First-principles data

Within HSE06+SOC, the junction between Ga0.375In0.625Sb and AlSb0.75As0.25 grown on In0.25Al0.75Sb(001) is found to have a CBM of the second layer relative to the first layer of 0.465 eV, a VBM of the first layer relative to the second layer of 0.485 eV, a calculated E_g(first layer) of 0.177 eV and a calculated E_g(second layer) of 1.13 eV.
PtCoO2(0001) (R-3m) on top of ZnS(111)A (F-43m) was studied in r2SCAN+rVV10 (remark: this method failed a lab check: work of separation), where its W_sep equals 2.50 J m⁻².
Within r2SCAN, Ni4RhBe4Si (space group P4/m, No. 83) (partner: Cu(001)) is found to have a r2SCAN work of adhesion to Cu(001) of 3.06 J m⁻² and an adhesion-to-cohesion ratio for contact with copper (001) at the r²SCAN level of 0.88.
Experimentally, Ca3SnO (Pm-3m) has a volume of 22.59 Å³/atom (diffraction). Within r2SCAN, cubic antiperovskite Ca3SnO is found to have an average volume per atom of 22.4 Å³ per atom.